DFT results

With r2SCAN+D3(BJ), we obtain for Br3F [Cmc2_1] (P = 4 GPa) (remark: without LO-TO splitting) a highest Γ-point phonon frequency of 398 cm⁻¹.
With BLYP, we obtain for Rh2In2Sn [P-3m1] (ε_biax = +3% in the (0001) plane, all other strains zero) a density of states within about 0.2 eV of the Fermi energy of 0.730 states/eV per atom, an E(ε) − E(0) of 18.88 meV/atom and an average in-plane normal stress (+ tensile, − compressive) of 4.500 GPa.
Experimentally, ZnAs2 (P21/c) has a volume of 23.29 Å³/atom (diffraction). Calculations on zinc diarsenide [I4_122] with SevenNet-0 (machine-learned potential) yield a volume per atom of 22.2 Å3/atom.
With DFT-r2SCAN, we obtain for Hf2AgCu [P4/mmm] an E_f of 0.03 eV/atom.
Calculations on In2Bi3SbTe2 [P1] with DFT (LDA) (remark: doubtful: it includes the strain energy of another functional's geometry) yield an energy of mixing ΔE_mix (reference states: InSb2Te and InBi2Te, both in space group P-1) of -4.183 meV/atom.
Calculations on TiNbSe4 [P2/m] with r2SCAN+D3(BJ) yield an avg. NN distance at the Ti site (6 neighbors) of 2.554 Å.
Calculations on CaRu2P2 [I4/mmm] with r2SCAN+rVV10 (remark: doubtful: it includes the strain energy of another functional's geometry) yield an E_f of -1.03 eV/atom.
With MACE-MPA-0+D3(BJ) (machine-learned potential), we obtain for BaCaBiPO6 [R3] a bulk modulus B of 119 GPa.
With DFT-PBEsol, we obtain for Si7C [P-4m2] (at 15 GPa) a volume per atom of 15.4 Å3/atom.
Calculations on copper(I) tetracyanoborate [P-43m] (ε_biax = -1.2% in the (111) plane) with DFT-r2SCAN yield a calculated minimum direct band gap of 3.573 eV.
Calculations on Ge4SSe2Te [R3m] with PET-MAD-S 1.6 (machine-learned potential) yield a bulk modulus B of 32 GPa.
Measurements on ZrO2 (phase not stated) find a band gap of 5.8 eV (indirect). With r2SCAN+D3(BJ)-ATM, we obtain for ZrO2 [Pca21] a calculated band gap of 4.40 eV.
Calculations on GaAlN2 [R-3m] (at 4 GPa) with DFT-HSE06 yield a calculated band gap of 3.93 eV.
With DFT-HSE06, we obtain for Na2YAsO4 [P2/m] (remark: without LO-TO splitting) a highest Γ-point phonon frequency of 527 cm⁻¹.
Calculations on Ti2CSb [P6_3/mmc] with DFT-HSE06 (remark: without LO-TO splitting) yield a highest Γ-point phonon frequency of 609 cm⁻¹.
Calculations on RbLuTe2 [P6_3/mmc] with DFT-PBEsol yield an E_f of -1.30 eV/atom.
Calculations on Ba6GeO8 [Fm-3m] with WC yield a calculated minimum direct band gap of 0.899 eV.
Calculations on Pb2Ge2STe3 [R3m] (ε_biax = +3.6% in the (0001) plane) with DFT-HSE06 yield a unit-cell edge length a of 4.435 Å, a c-axis lattice parameter of 42.57 Å, a D_calc of 6.696 g/cm³, a mean nearest-neighbour distance of 2.953 Å, a min. S–1NN distance of 2.869 Å and a d_max from S to its first coordination shell of 3.086 Å.
Calculations on Mg2Zn2SnPbO8 [C2/m] with HSE12 yield a volume per atom of 11.7 Å3/atom.
In experiments on Zn2TiO4 (cubic inverse spinel, Fd-3m), the optical gap is 3.56 eV (direct Tauc plot, phase assigned within multiphase powder, diffuse reflectance Tauc plot). With DFT-HSE06, we obtain for Zn2TiO4 [P-3m1] a calculated minimum direct band gap of 4.735 eV.
Calculations on Zr3NbPd2 [P4/mmm] with MACE-MPA-0 (machine-learned potential) yield a volume per atom of 19.5 Å3/atom.
With DFT-PBEsol, we obtain for KSnAs [R3m] a c13 of 13.08 GPa, a c33 of 48.77 GPa, a c44 of 15.46 GPa, a Poisson's ratio from the Hill-averaged bulk and shear moduli of 0.238, a longitudinal sound velocity v_l (polycrystalline) of 3.562 km s⁻¹ and a speed of sound (shear waves, polycrystal) of 2.088 km s⁻¹.
Calculations on Ca8AgPd3 [P422] with PET-MAD-S 1.6 (machine-learned potential) yield a bulk modulus B of 35 GPa.
Calculations on BaPt4In [F-43m] with RPA@r2SCAN yield an E_f of -0.59 eV/atom.
Calculations on BaTl2As2 [R-3m] with DFT-r2SCAN yield an E_f of -0.56 eV/atom.
With DFT-HSE06, we obtain for SiSn [Imm2] (P = 4 GPa) a calculated band gap of 0.44 eV.
Calculations on FeRh5 [P2/m] with PET-OMat-S (machine-learned potential) yield a volume per atom of 13.5 Å3/atom.
With HISS, we obtain for CsAcTeSe [R3m] (+0.5% uniaxial strain along [11-20]) a calculated band gap of 2.96 eV.
As measured, Al4C3 (R-3m) has a highest zone-centre phonon of 864 cm⁻¹ (the highest of six Raman-active modes, at room temperature, by Raman spectroscopy, on a powder). With DFT-PBEsol, we obtain for rhombohedral aluminum carbide (sheared by +3.38% between the [1-100] and [0001] axes) (remark: without LO-TO splitting) a highest Γ-point phonon frequency of 857 cm⁻¹.
When unstrained CuAlSe2 (I-42d) is measured, the band gap is 2.72 eV (298 K, direct). Calculations on CuAu-ordered copper aluminum diselenide (uniaxially strained by +0.8% along [110]) with HSE06+D3 yield a calculated minimum direct band gap of 2.110 eV, an E(ε) − E(0) of 0.159 meV/atom and a longitudinal stress in uniaxial tension (+) or compression (−) of 0.337 GPa.
Calculations on BaSnTe2 [R-3m] with DFT-PBEsol (remark: doubtful) yield a mean electronic dielectric constant ε_∞ of 11.68 and a n_avg (long-wavelength limit, mean over directions) of 3.417.
With DFT-HSE06, we obtain for Hf3Ti2In [Cmmm] (P = 6 GPa) a volume per atom of 19.6 Å3/atom.